First-principles data

Hf2Ni2AlAs in I-42d / PET-OMat-S (machine-learned potential) / volume 17 Å3/atom
Fe2Si in P4/mmm / GGA-PBEsol / volume 10 Å3/atom
Ag2Cr2TiSe6 in #162 / r²SCAN / volume 21 Å3/atom
TaZn3 in #187 / SevenNet-l3i5 (machine-learned potential) / volume 16 Å3/atom
MnPd5 in #12 / GGA-PBEsol (remark: not the ground state) / volume 14 Å3/atom
BaGe7As10P2 in #2 / GGA-PBEsol / volume 23 Å3/atom
LaAl3O6 in C2/c / r²SCAN / volume 13 Å3/atom
ThRuSi3 in I4mm / PET-OMat-S (machine-learned potential) / volume 18 Å3/atom
TiTa2NbMo4 in #166 / MACE-MPA-0 (machine-learned potential) / volume 17 Å3/atom
VMn2Ga in Fm-3m / GGA-PBEsol (remark: doubtful) / volume 12 Å3/atom; vs measured: volume = 14.15 Å³/atom (diffraction)
SrPb2Se3 in #12 / r²SCAN / volume 30 Å3/atom
K5NaP2 in #156 / SevenNet-0 (machine-learned potential) / volume 34 Å3/atom
Co2Pt2NiAl5 in #38 / SevenNet-0 (machine-learned potential) (remark: doubtful: it relaxed to a cell whose proportions differ from the given one's by over 8%) / volume 13 Å3/atom
MgCd2Hg2S5 in #44 / r²SCAN / volume 25 Å3/atom
Ba3SrPt3 in #148 / r2SCAN+SOC / volume 34 Å3/atom
NiAl2 in #12 / GGA-PBEsol / volume 13 Å3/atom
Ti2Al in #62 / r²SCAN / volume 17 Å3/atom
In2Sb2Te5S in #8 / LDA / volume 30 Å3/atom
Sr6SeTe5 in #12 / PET-MAD-S 1.6+D3(BJ) (machine-learned potential) / volume 36 Å3/atom
KRb3AuBr2Cl in Pm / PET-OMAD-S (machine-learned potential) / volume 38 Å3/atom
AgHg2GaSeS3 in Cm / PET-OMat-S (machine-learned potential) / volume 25 Å3/atom
BaCuAgO2 in #15 / MACE-MPA-0 (machine-learned potential) / volume 18 Å3/atom
Hf2MnIn in #123 / GGA-PBEsol / volume 18 Å3/atom
CaTiF6 in #166 / r²SCAN / volume 12 Å3/atom
Rh4CuNiAl6 in #12 / HSE / volume 13 Å3/atom
Ca3SiS in Imma / GGA-PBEsol / volume 28 Å3/atom
CuIrRu8Ni6 in #12 / HSE12 / volume 12 Å3/atom
Cd2Zn4S2Te3Se in Cm / GGA-PBEsol / volume 26 Å3/atom
Mn9Fe3Co2Ge2 in #6 / GGA-PBEsol (remark: doubtful) / volume 11 Å3/atom
TaNiTe2 in Pmna / r2SCAN+rVV10 / volume 23 Å3/atom
Pb2GeTeSe2 in #12 / GGA-PBEsol / volume 27 Å3/atom
NaLiPb2S3 in #8 / PET-MAD-S 1.6 (machine-learned potential) / volume 26 Å3/atom